Simulation summary

| Crystal | Space group | Case | experimental value | Method | Remark | Result |
|---|---|---|---|---|---|---|
| InAgSr₆ | C2/m, no. 12 | V_Sr⁰ defect (13-fold site), calculated in a cell of 32 atoms | - | r²SCAN+D3(BJ) | - | DOS near EF (about ±0.4 eV) 0.957 states/eV per atom |
| alpha-TiCl₃ | - | - | a = 6.12, c = 17.5 Å (α, BiI3 type), density 2.71 g/cm³ (α, X-ray diffraction) | r²SCAN+D3(BJ) | doubtful: the run may have ended in a false, metastable or unconverged electronic or spin state | lattice constant a 5.968 Å; cell length c 17.45 Å; density 2.855 g/cc; average nearest-neighbour interatomic distance 2.410 Å; mean interlayer d-spacing 5.816 Å |
| XA-type GaCoMn₂ | - | - | band gap 0 eV (metallic, no gap) | HISS | - | calculated bandgap 0.00 eV |
| Y₆P₅As | C2/m, no. 12 | (010) facet, 17.9 Å thick film | - | GAM | - | electron work function 3.77 eV |
| AlSb | P42/mnm | (100) surface, 15.0 Å film | - | HISS+SOC | doubtful: it includes the strain energy of another functional's geometry | γ_surf 0.57 J m-2 |
| PtTa₅ | C2/m, no. 12 | - | - | r²SCAN+SOC | - | DOS near EF (about ±0.2 eV) 0.604 states/eV per atom |
| orthorhombic PbO | - | Na_Pb defect, site fraction 1/16 | undoped PbO (Pbcm): band gap 2.7 eV (at an unstated temperature) | rVV10 | doubtful: the moment doesn't fit the electron count, so bands are partly filled on this k-mesh | calculated largest spacing between adjacent energy levels near the Fermi level 1.805 eV; calculated ε(lowest unoccupied) − ε(highest occupied) 0.000 eV |
| Bi₂ZnRb₂Cs₂ | R-3m, no. 166 | - | - | HSE06 hybrid DFT | - | calculated bandgap 0.86 eV |